DFT results

## AuCsF6 in R-3, rhombohedral, -2% biaxial strain in the (10-10) plane
DFT (LDA) results
theoretical bandgap: 2.29 eV

## WReSe3Te in P3m1, trigonal
r²SCAN+D3(BJ) results
theoretical bandgap: 0.00 eV

## Cs6OTe2 in P-3m1, trigonal
DFT-HSE06 results
theoretical bandgap: 2.59 eV

## alpha-PbO in P4/nmm, tetragonal, +1.5% biaxial strain in the (110) plane
DFT-HSE06 results
theoretical bandgap: 2.06 eV
measured: unstrained PbO (tetragonal, P4/nmm): band gap 1.9 eV (indirect)

## GaSc2P in Cmcm, orthorhombic, +1% biaxial strain in the (001) plane
DFT-PBEsol results
theoretical bandgap: 0.00 eV

## AuBaO2 in C2/m, monoclinic
LMBJ results
theoretical bandgap: 2.18 eV

## zincblende GaSb, +2.4% biaxial strain in the (111) plane, other dimensions held
r²SCAN+rVV10 results
remark: doubtful: the gap is so narrow that the bands may be crossed or inverted
theoretical bandgap: 0.09 eV
measured: unstrained GaSb (zinc-blende, F-43m): band gap 0.68 eV (direct)

## CdZn3S4 in R3m
GW (G₀W₀@r²SCAN) results
theoretical bandgap: 2.81 eV
measured: Cd0.25Zn0.75S (alloy, P63mc): band gap 3.2 eV (film, optical absorption)

## Al2SbBi in I-42d
TASK results
theoretical bandgap: 1.85 eV

## ordered Sc1.5Ga0.5YN3 in P3m1, trigonal, on the lattice of Sc3In2GaN6
OFR2 results
theoretical bandgap: 1.92 eV

## ordered Cs1.5Rb0.5NaSb in P3m1, trigonal
B3PW91 results
theoretical bandgap: 1.33 eV

## ZnS in P3m1, trigonal, -1% biaxial strain in the (10-10) plane
DFT-r2SCAN results
theoretical bandgap: 2.74 eV
measured: unstrained ZnS (sphalerite, F-43m): band gap 3.6 eV

## MoSi2C3 in P6_3mc, hexagonal
HSE12+SOC results
theoretical bandgap: 0.00 eV

## K2TeBr4I2 in I4/mmm
DFT-HSE06 results
theoretical bandgap: 2.19 eV

## MgHg4SeTe4 in Imm2, at 2 GPa
r²SCAN+rVV10 results
remark: doubtful: the gap is so narrow that the bands may be crossed or inverted
theoretical bandgap: 0.07 eV

## TaAlBa2O6 in Fm-3m, cubic, at 8 GPa
DSH results
theoretical bandgap: 6.45 eV

## Sn2PtPdS8 in P-1, triclinic
HISS+SOC results
theoretical bandgap: 1.41 eV

## ordered CaSe0.25Te0.75 in R3m, rhombohedral
DFT-HSE06 results
theoretical bandgap: 3.54 eV

## c-BN
DFT (LDA) results
theoretical bandgap: 4.35 eV
measured: band gap 6.2 eV (zincblende, 298 K)

## NaNCO in R-3, rhombohedral
HISS+SOC results
theoretical bandgap: 6.95 eV

## Rb3ReO4 in I-42m, on the lattice of Cs3ReO4
DFT-r2SCAN results
theoretical bandgap: 2.22 eV

## PtZrHfS6 in P3m1, trigonal, +2.25% biaxial strain in the (0001) plane, other dimensions held
mBEEF results
theoretical bandgap: 1.07 eV

## Zn5HgS3Se3 in P3m1, trigonal
BEEF-vdW results
theoretical bandgap: 0.75 eV

## In4AgAu in P4/mmm, tetragonal
HISS results
theoretical bandgap: 0.00 eV

## Ru2LaSi2N in I4/mmm, tetragonal
optB88-vdW results
theoretical bandgap: 0.00 eV

## Na2H2SSe in Pm, monoclinic
DFT-HSE06 results
theoretical bandgap: 3.97 eV

## SnRhZrLi in F-43m, cubic, -2.25% biaxial strain in the (001) plane
LDA (VWN) results
theoretical bandgap: 1.30 eV

## TiSi3C4 in P-4m2, tetragonal
GFN1-xTB (tight binding) results
theoretical bandgap: 0.76 eV

## ordered Sn0.5Ge0.4Si0.1 in I-4, tetragonal
DFT-PBEsol results
theoretical bandgap: 0.00 eV

## ordered Sr0.5Ca0.5Te3 in P-4, tetragonal
HISS+SOC results
theoretical bandgap: 1.46 eV

## Rb2PdS2 in Immm, on the lattice of K2PdS2
rMGGAC results
theoretical bandgap: 1.66 eV

## CsKSe6At2 in R3
PBE0 results
theoretical bandgap: 2.86 eV